tetragonal Ta₂MnB₂ (P4/mbm, no. 127) by DFT-r2SCAN => Wulff shape elongation 1.06, flatness of the Wulff polyhedron 1, weighted surface energy of the Wulff shape 3.212 J/m^2, formation energy of a 5 nm nanoparticle -0.418 eV per atom, sphericity Ψ of the equilibrium particle shape 0.96
orthorhombic Zr₆RuO (Pmc2₁, no. 26) by DFT-r2SCAN => E_form -0.9 eV per atom
monoclinic La₂NiGa (P2₁/m, no. 11), species: N2 O2 by DFT-r2SCAN => −ΔE_rxn for N₂ uptake 6.26 eV per molecule, first-step N₂ uptake by mass 1.1 %, −ΔE_rxn for O₂ uptake 12.13 eV per molecule, first-step O₂ uptake by mass 5.9 %
cubic Mg₃SbN (Pm3̄m, no. 221) by r2SCANh => theoretical Eg^dir 1.77 eV, theoretical band gap with SOC 1.53 eV, theoretical density 4.25 g/cc, formation energy with respect to competing phases -39 meV per atom; vs experimental value: Mg3SbN (Pm-3m): smallest direct gap 1.3 eV (film, 295 K, optical absorption onset)
monoclinic Zn₃Te₂Se (Cc, no. 9) by G0W0@r2SCAN (with r2SCAN's spin-orbit coupling added) => theoretical direct bandgap Eg,dir (G0W0 with SOC) 2.28 eV, lowest direct bandgap relative to the fundamental bandgap (one-shot GW with spin-orbit interaction) 0.00 eV
C6I6 (P21/c) by r2SCAN+rVV10 => rigidity modulus 9 GPa, elastic modulus 22 GPa
monoclinic BaSeO₃ (P2₁/m, no. 11), (001) slab by HSE06, as a correction to r2SCAN+rVV10 (remark: about 0.3 eV more on a face of like energy) => ionization energy (HSE06) 6.28 eV, EA (HSE06) 1.16 eV
orthorhombic SrPrCuSe₃ (Pnma, no. 62) by DFT-HSE06 (remark: 4f levels left out) => theoretical energy gap 1.8 eV
hexagonal LaNdAl₆ (P6̄m2, no. 187) by DFT-r2SCAN => {0001} Wulff area fraction 2.6 %
LiMg3Rh2 (Fd-3m) by DFT-r2SCAN => bulk modulus 78 GPa
orthorhombic Zn(NH₃)CO₃ (Pna2₁, no. 33) by r2SCAN+rVV10 => depth of the electron polaron state below the conduction band minimum 2.70 eV, self-trapping energy of the electron polaron 0.23 eV
Mg2HgZnSe4 (I-42m) by HSE06 with spin-orbit coupling where it matters, at 300 K => m*_DOS,h (HSE06) 1.06 m_0
CaHo2Te2Se2 (P2/m), (001) surface by r2SCAN+rVV10 => surface energy γ 0.6 J/m^2
orthorhombic GeSe (Cmcm, no. 63) by r2SCAN+rVV10 => magnetization M 0.0 Bohr magnetons per atom
monoclinic Na₂MgSiO₄ (Pc, no. 7) by DFT-r2SCAN => theoretical density 2.68 g/cc, formation energy with respect to competing phases -9 meV per atom, E_coh 5.16 eV per atom
stannite Cu₂CdSnSe₄ by DFT-r2SCAN => E_form -0.5 eV per atom
triclinic Be₃₅NiSe₃₆ (P1, no. 1) by DFT-r2SCAN => theoretical density 4.10 g/cc, formation energy with respect to competing phases 94 meV per atom, E_coh 4.00 eV per atom
cubic NbOsGe (F4̄3m, no. 216) by DFT-r2SCAN => theoretical density 10.92 g/cc, formation energy with respect to competing phases 119 meV per atom, E_coh 6.30 eV per atom, electronic DOS g(EF) 1.05 per eV per atom
orthorhombic CeNi₂Cu₂Al (Cmmm, no. 65), (110) slab, slab: large by DFT-r2SCAN => E_ads(S) from r2SCAN -3.06 eV
monoclinic Bi₃InS₆ (P2₁/m, no. 11), (201) slab by DFT-r2SCAN => surface energy γ 0.2 J/m^2
rhombohedral Sc₆IrO₁₂ (R3̄, no. 148), boron interstitial defect (Bᵢ) by DFT-r2SCAN (remark: may include the filling of a band) => B–host binding energy for a single guest atom 3.62 eV
tetragonal ordered PtSe₀.₂₅S₀.₇₅ (P4̄m2, no. 115) by RPBE (remark: +2.74 eV on another face) => RPBE adsorption energy difference ΔE_O − ΔE_CO 3.22 eV
monoclinic Na₂PdF₄ (P2₁/c, no. 14) by DFT-HSE06 => theoretical energy gap 3.6 eV
tetragonal rutile SnO₂, neutral oxygen vacancy defect (Vac(O)) by r2SCAN with the RPA's correction => formation energy of a neutral O vacancy including the random phase approximation correction 4.90 eV
triclinic K₉Y₃Si₁₂O₃₂F₂ (P1̄, no. 2) by DFT-HSE06 => theoretical energy gap 6.5 eV
tetragonal ScZrN₂ (P4/mmm, no. 123) by DFT-r2SCAN => rigidity modulus 180 GPa, elastic modulus 432 GPa
tetragonal ThRh₂In₂ (P4/nmm, no. 129) by DFT-r2SCAN => E_form -0.6 eV per atom
orthorhombic MoIr₂ (Cmcm, no. 63) by DFT-r2SCAN => magnetization M 0.0 Bohr magnetons per atom
orthorhombic ScZr₂N₃ (Immm, no. 71) by DFT-r2SCAN => E_ads(H) from r2SCAN -0.25 eV
orthorhombic TmLuOs (Pnma, no. 62), (011) slab by DFT-r2SCAN => workfunction 3.0 eV
scheelite-type KRuO₄, (001) slab by DFT-r2SCAN => E_ads(Cl) from r2SCAN 0.77 eV
rhombohedral La₂Rh₃Cu (R3̄m, no. 166) by DFT-r2SCAN => mean atomic volume 18 Å³ per atom